Simulation summary

formula & symmetry & case & functional & volume [Å³/atom] & experimental value \\
\hline
MoP & P-6m2 & at p = 10 GPa & GGA-PBE & 13.9 & MoP (P-6m2) at ambient pressure: volume = 14.35 Å³/atom (diffraction) \\
SnSi3 & R3m & - & PET-OMAD-S (machine-learned potential) & 23.3 & - \\
Al2PAs & R3m & - & GGA-PBEsol & 21.7 & - \\
TcO2 & I41/amd & - & optB86b-vdW & 12.4 & - \\
AlKRb2F6 & Fm-3m & - & GGA-PBEsol & 16.2 & - \\
Sn3SiSe8 & P-3m1 & -1.5% biaxial strain in the (0001) plane & PET-MAD-S 1.6+D3(BJ) (machine-learned potential) & 24.5 & - \\
BiLa2FeO6 & R-3 & [1-100] axis strained uniaxially by -1.6% & MACE-MPA-0 (machine-learned potential) & 14.8 & - \\
FeCsS2 & Immm & - & SevenNet-0 (machine-learned potential) & 29.5 & volume = 28.79 Å³/atom (diffraction) \\
hcp Cu & P63/mmc & +2.4% (11-20) biaxial strain & ADP (force field) & 12.1 & unstrained Cu (Fm-3m): volume = 11.81 Å³/atom (diffraction) \\
Fe7ScO12 & Cm & - & PBE+U & 10.7 & - \\
Ga5PAs4 & I-4m2 & - & GFN1-xTB (tight binding) & 23.7 & - \\
Ca3Pd2Ni2Bi8 & Pbam & - & GGA-PBE & 25.8 & - \\
Ti2CaBaO6 & P4/mmm & - & r²SCAN & 12.1 & - \\
AlGaInSb3 & P3m1 & - & SevenNet-0 (machine-learned potential) & 32.2 & - \\
CdPb3Se4 & C2/m & +3% (100) biaxial strain & GGA-PBE & 29.4 & - \\
V4NbSi3 & I4/mcm & - & GGA-PBEsol & 13.5 & - \\
NbLi6AsO8 & P2 & - & GGA-PBEsol & 8.9 & - \\
B2NP & P-6m2 & - & r2SCAN+rVV10 & 13.2 & - \\
ZrHfC2 & R-3m & - & PET-OMat-S (machine-learned potential) & 12.8 & - \\
TaNb3O8 & P2/m & - & GGA-PBEsol & 11.7 & - \\
NbScBa2O6 & Pmm2 & - & SevenNet-0 (machine-learned potential) & 14.7 & - \\
SnHfS4 & I-4 & - & GGA-PBE & 31.5 & - \\
GaInPAs & P3m1 & -1.6% (0001) biaxial strain & r²SCAN & 23.6 & - \\
Li2CdZnF6 & R3 & +0.8% uniaxial strain along [11-20] & GGA-PBEsol & 11.1 & - \\